compound & space group & system & theory & remark & result & expt. \\
\hline
BaPdF$_4$ & I4/mcm, No. 140 & - & revPBE & doubtful & direction-averaged hole mass m$_h$ (harmonic mean) 7.274 m_0 & - \\
Sb$_2$Se$_2$Te & - & two-dimensional structure, +2.25% biaxial strain in its plane & GGA-PBEsol & - & direction-averaged hole mass m$_h$ (harmonic mean) 0.510 m_0; strain-induced change in total energy 7.555 meV/atom; average in-plane stress (tensile positive) 1.853 N/m & - \\
ZrTiO$_4$ & I4$_1$/a, No. 88 & - & GGA-PBEsol & - & computed E$_g$^dir 3.291 eV & ZrTiO4 (alloy, Pbcn): band gap 3.65 eV (diffuse reflectance at room temperature) \\
In$_2$Ga$_2$AsSb$_3$ & Pmm2, No. 25 & - & PBE+D3(BJ) & doubtful: it includes the strain energy of another functional's geometry & ΔH$_f$ -0.09 eV atom⁻¹ & - \\
PbS & - & two-dimensional structure & HSE06@PBE & - & ionization energy 4.60 eV & - \\
Mg$_2$Pt$_3$O$_8$ & P6$_3$mc, No. 186 & - & GGA-PBEsol & - & average electron effective mass 1.33 m_0 & - \\
FeSb & P6$_3$/mmc, No. 194 & no spin & BLYP & - & density of electronic states g(E) within roughly 0.4 eV on either side of the Fermi level 1.477 states/eV per atom; ΔE relative to the FM-initialized calculation 210.4 meV per Fe atom & - \\
rutile SnO2 & P42/mnm & - & GGA-PBE & - & bulk modulus B 171 GPa & bulk modulus 203 GPa (polycrystal, ultrasonic) \\
MnFePd$_2$ & Pmmm, No. 47 & - & GGA-PBEsol & - & ΔH$_f$ -0.09 eV atom⁻¹ & - \\
ScCu$_2$InO$_4$ & C2/m, No. 12 & -0.75% uniaxial strain along [001] & GGA-PBEsol & doubtful & direction-averaged hole mass m$_h$ (harmonic mean) 3.406 m_0 & - \\
GeZrO$_4$ & Pmmn, No. 59 & - & r²SCAN & - & direction-averaged hole mass m$_h$ (harmonic mean) 1.390 m_0 & - \\
hcp Na & - & - & GGA-PBEsol & - & ρ$_{calc}$ 1.050 g/cm³; ⟨d$_{NN}$⟩ 3.683 angstrom; unit-cell parameter a 3.683 angstrom; length of lattice vector c 6.189 angstrom; mean bond length between the Na site and its 12 nearest neighbours 3.719 angstrom & density 1.0095 g/cm³ (hcp, 5 K), a = 3.767, c = 6.154 Å (α, hP2, below 36 K) \\
CdZnGa$_4$O$_8$ & F$\bar{4}$3m, No. 216 & -1.2% uniaxial strain along [110] & GGA-PBE & doubtful & direction-averaged hole mass m$_h$ (harmonic mean) 1.937 m_0 & - \\
Bi$_2$O$_3$ & Fd$\bar{3}$m, No. 227 & - & r2SCAN+D4 & - & direction-averaged hole mass m$_h$ (harmonic mean) 2.860 m_0 & - \\
Al4P2BiSb & Pmm2 & - & GGA-PBE & doubtful: the gap is so narrow that the bands may be inverted & average electron effective mass 0.11 m_0 & - \\
ZrNbCl6 & Fm-3m & - & RPBE & - & computed energy gap 0.00 eV & - \\